First-principles data

According to rev-vdW-DF2, NbWTe4 [P-6m2] (+2% uniaxial strain along [1-100]) has a unit-cell edge length a of 3.651 Å, a cell parameter along the c axis of 13.82 Å, a density of 8.300 g cm⁻³, a mean NN distance of 2.770 Å, a shortest Te–neighbor distance in the first coordination shell of 2.748 Å and a longest Te–X distance (X = first-shell neighbor) of 2.806 Å.

At the r2SCAN level, Sr₂HfRuO₆ [I4/m, no. 87] shows an electronic density of states near the Fermi level (within about 0.2 eV) of 0.283 states/eV per atom, a spin polarisation near the Fermi level of -100 % and a highest spin moment of any atom of 1.453 μ_B.

According to WC, Ba₂TiPbO₆ [Fm3̄m, no. 225] has an average electron effective mass of 0.36 m0.

At the PBEsol level, phenacite-type trigermanium tetranitride (-0.75% equibiaxial strain in (0001)) (remark: without LO-TO splitting) shows a highest optical phonon frequency at Γ of 902 cm⁻¹. In the lab, unstrained Ge3N4 (Fd-3m) shows a highest zone-centre phonon of 856 cm⁻¹ (powder, Raman spectroscopy).

According to r2SCAN, β-zirconium (at 1 GPa) has an electronic density of states near the Fermi level (within about 0.2 eV) of 1.733 states/eV per atom and a ⟨vF⟩ of 4.151 10⁵ m/s.

At the HSE06@PBE level, Al4TeSeS2 [P3m1] shows a computed minimum direct band gap of 1.853 eV.

At the SCAN level, Pb₆C₅Ge [Pmm2, no. 25] (remark: doubtful: it includes the strain energy of another functional's geometry) shows an E_form of 1.28 eV/atom.

At the PBEsol level, 4H-metallic silver [P6₃/mmc, no. 194] (+0.75% strain applied along the [11̄00] axis) shows a mean transverse strain ε_trans of -0.256 %.